Benchmark for NaC5H2O5N3·2H2O (P21/m)

Volume
- calculated, HSE: 11.44 Å³/atom
- calculated, r2SCAN+rVV10: 9.58 Å³/atom
- expt.: 10.46 Å³/atom (295 K, diffraction)